First-principles data

Calculations on MnRu (P63/mmc) with GGA-PBE yield a theoretical density of 9.90 g/cm³, an E_hull (compound itself excluded from the hull) of 44 meV/atom, a cohesive energy of 5.29 eV atom⁻¹ and a density of states at the Fermi energy of 0.91 per eV per atom.

With r²SCAN, we obtain for orthorhombic HoMgCu2Al2 (C2221, no. 20) a cell volume per atom of 16.8 Å^3/atom.

Calculations on MgPd3HgIn (P4/nmm) with r²SCAN yield a ΔH_f of -0.55 eV atom⁻¹.

With GGA-PBE, we obtain for monoclinic CuTa2WS6 (Cc, no. 9) a calculated energy gap of 0.00 eV.

With GGA-PBE, we obtain for rhombohedral Ba3Gd2Sc2O9 (R32, no. 155) a largest atomic magnetic moment of 6.76 Bohr magnetons, a net magnetization of 0.00 T and an energy of the lowest non-ferromagnetic order relative to the ferromagnetic state of -6 meV per magnetic atom.

When Al0.5In0.5P (alloy, F-43m) is measured, the smallest direct gap is 2.69 eV (film, 5 K). With r2SCANh, we obtain for InAlP2 (Pmc21) a calculated smallest direct band-gap energy E_g,dir of 2.57 eV, a theoretical density of 3.70 g/cm³ and an E_hull (compound itself excluded from the hull) of 12 meV/atom.

Calculations on cubic Ba2LuUO6 (Fm-3m, no. 225) with GGA-PBE yield a theoretical density of 7.84 g/cm³, an E_hull (compound itself excluded from the hull) of -57 meV/atom and a cohesive energy of 6.53 eV atom⁻¹.

Calculations on cubic BaSrAlRuO6 (F-43m, no. 216) with r²SCAN yield a largest atomic magnetic moment of 1.49 Bohr magnetons, a net magnetization of 0.00 T and an energy of the lowest non-ferromagnetic order relative to the ferromagnetic state of -66 meV per magnetic atom.

Calculations on orthorhombic aluminum oxide bromide (Pmmn, no. 59) with HSE06+D3 yield a ΔH_f of -2.29 eV atom⁻¹.

With r²SCAN, we obtain for MnIrSi (P-62m) a theoretical density of 10.85 g/cm³, an E_hull (compound itself excluded from the hull) of 28 meV/atom, a cohesive energy of 5.69 eV atom⁻¹ and a density of states at the Fermi energy of 0.25 per eV per atom.

Calculations on Rb3Cd2As2F13 (C2/m) with r²SCAN yield a ΔH_f of -2.57 eV atom⁻¹.

With r2SCAN+U, we obtain for BaFeSi2O6 (P-1) a ΔH_f of -2.89 eV atom⁻¹.

Calculations on Y5Pt3Hg2Pb5 (I-4m2) with r²SCAN yield a ΔH_f of -0.83 eV atom⁻¹.

Calculations on tetragonal KBa2CuO3 (P4/mmm, no. 123) (spin polarisation off) with r²SCAN yield a ΔH_f of -2.05 eV atom⁻¹.

Calculations on triclinic MgBe2H6 (P1, no. 1) with r²SCAN yield a ΔH_f of -0.13 eV atom⁻¹.

With GGA-PBEsol, we obtain for tetragonal RbTl4S3 (I422, no. 97) a ΔH_f of -0.44 eV atom⁻¹.

Calculations on Ca3TeO6 (P21/c) with r²SCAN yield a calculated energy gap of 4.34 eV.

With r²SCAN, we obtain for orthorhombic HfCo6Ga6 (Immm, no. 71) a ΔH_f of -0.26 eV atom⁻¹.

With r²SCAN, we obtain for Lu5Os3Ir8B2 (P-6m2) a magnetic moment of 0.00 Bohr magnetons per atom.

Calculations on orthorhombic ThTaN3 (Pnma, no. 62) with r2SCAN+rVV10 yield a magnetic moment of 0.00 Bohr magnetons per atom.

Calculations on cubic ThRu3C (Pm-3m, no. 221) (spin polarisation off) with r²SCAN yield a theoretical density of 12.18 g/cm³, a cohesive energy of 6.79 eV atom⁻¹ and a density of states at the Fermi energy of 0.38 per eV per atom.

Calculations on Cu2HgO4 (I41/a) with GGA-PBE yield a ΔH_f of -0.40 eV atom⁻¹.

With r²SCAN, we obtain for HfCo3BeB (P6/mmm) a modulus of elasticity in shear of 133 GPa and an elastic modulus (E) of 333 GPa.

Calculations on La2Rh2In (P4/mbm) with r²SCAN yield a magnetic moment of 0.00 Bohr magnetons per atom.

Measurements on WB (β, orthorhombic Bf CrB-type, Cmcm) find a Young's modulus of 608 GPa. Calculations on cubic tungsten monoboride (P213, no. 198) with GGA-PBE yield a modulus of elasticity in shear of 120 GPa and an elastic modulus (E) of 317 GPa.

Calculations on tetragonal Ca4PtAu2Cd (P4/mmm, no. 123) with r²SCAN yield a cell volume per atom of 23.6 Å^3/atom.

With r2SCAN+rVV10, we obtain for Cs2UBr6 (I4/mmm) (remark: the magnetic order is undecided) a largest atomic magnetic moment of 1.98 Bohr magnetons, a net magnetization of 0.00 T and an energy of the lowest non-ferromagnetic order relative to the ferromagnetic state of 0.0 meV per magnetic atom.

Calculations on Cs3AlH4I2 (C2) with HSE yield a calculated energy gap of 5.07 eV.

Calculations on ilmenite sodium metabismuthate (R-3, no. 148) with r²SCAN yield a decomposition energy per O2 released of 0.46 eV per molecule and a first-stage gravimetric O2 release capacity of 2.9 %.

With r²SCAN, we obtain for monoclinic LiMo2BO8 (Pc, no. 7) a calculated energy gap of 2.59 eV.

Calculations on hexagonal Cs2Ni3S4 (P63/mmc, no. 194) with r2SCAN+rVV10 yield a cell volume per atom of 24.3 Å^3/atom.

When Y2S3 (monoclinic, P21/m) is measured, the band gap is 2.58 eV. Calculations on Y2S3 (Pnma) with HSE yield a calculated energy gap of 1.45 eV.